BiMgSrH (P4/nmm, No. 129) / HSE06 / calculated VBM–CBM gap 0.9 eV
MgSnSbBi (R3m, No. 160) / HSE06 / calculated VBM–CBM gap 0.0 eV
Al2CuIr (Cmme, No. 67) / r²SCAN+rVV10 / calculated VBM–CBM gap 0.0 eV
AlGaB2Sb4 (Pmm2, No. 25), +3% biaxial strain in (001), no Poisson relaxation / PBE0+SOC / calculated VBM–CBM gap 0.9 eV
In2GaSbAs2 (Imm2) / optB88-vdW / calculated VBM–CBM gap 0.0 eV
ZnBaO2 (Cmcm, No. 63), -1.5% equibiaxial strain in (001) / HSE06 / calculated VBM–CBM gap 4.1 eV
BiYO3 (R3c, No. 161) / HSE06 / calculated VBM–CBM gap 4.4 eV [expt.: BiYO3 (defective fluorite-type cubic, Fm-3m): smallest direct gap 3.6 eV (film, spectroscopic ellipsometry and optical transmission)]
Ga3Al3P4Sb2 (Pmm2) / DD-RSH-CAM / calculated VBM–CBM gap 1.4 eV
Mg2SeTe (P3m1, No. 156), -1.5% equibiaxial strain in (0001) / BLYP+D3(BJ) / calculated VBM–CBM gap 2.1 eV
SrCaAgAs (F-43m) / HLE17 / calculated VBM–CBM gap 0.2 eV
Sn3Ge8Pb (P3m1, No. 156) / rVV10 / calculated VBM–CBM gap 0.0 eV
Mg2PN3 (Cmc21), +2% biaxial strain in the (100) plane / r²SCAN+D4 / calculated VBM–CBM gap 4.2 eV [expt.: unstrained Mg2PN3 (Cmc21): band gap 5.0 eV (powder, diffuse reflectance)]
Cd3Mg2S5 (I-4m2) / HSE06 / calculated VBM–CBM gap 2.9 eV
RuIrGe (P-62m, No. 189) / PBEsol / calculated VBM–CBM gap 0.0 eV
Rb4STe (R-3m, No. 166) / TASK / calculated VBM–CBM gap 4.3 eV
In3ZnSr2 (Cm, No. 8), at the lattice parameters of Sr2MgIn3 / OFR2 / calculated VBM–CBM gap 0.0 eV
BaSr5O6 (C2/m, No. 12) / mBJ / calculated VBM–CBM gap 4.5 eV
LaCaNaBr6 (P3, No. 143), -1.5% equibiaxial strain in (11-20) / SCAN0 / calculated VBM–CBM gap 6.0 eV
HfTi2SnC4 (P3m1) / HSE06 / calculated VBM–CBM gap 1.5 eV
KNa4CuO2Se (P4/mmm), -1.5% uniaxial strain along [001] / PBEsol / calculated VBM–CBM gap 1.5 eV
SrZn3Al4 (P4/mmm) / r²SCAN+SOC / calculated VBM–CBM gap 0.0 eV
BeCa3O4 (I-42m) / HSE06 / calculated VBM–CBM gap 5.1 eV
Pb4PdPt (P4/mmm, No. 123) / r2SCAN / calculated VBM–CBM gap 0.0 eV
B4N2PAs (R3m) / HSE06 / calculated VBM–CBM gap 0.6 eV